crystal & space group & functional & atomic volume [Å³ per atom] & experiment \\
\hline
Ti3TaC & No. 221 & N12 & 14 & - \\
Mg3ZnSe3Te & No. 8 & DFT (PBEsol) & 27 & - \\
Ca3BN3 & No. 123 & PET-MAD-S 1.6 (machine-learned potential) & 15 & volume = 14.78 Å³/atom (diffraction) \\
Ir3Ga2Al & P4/mmm & DFT (r2SCAN) & 14 & - \\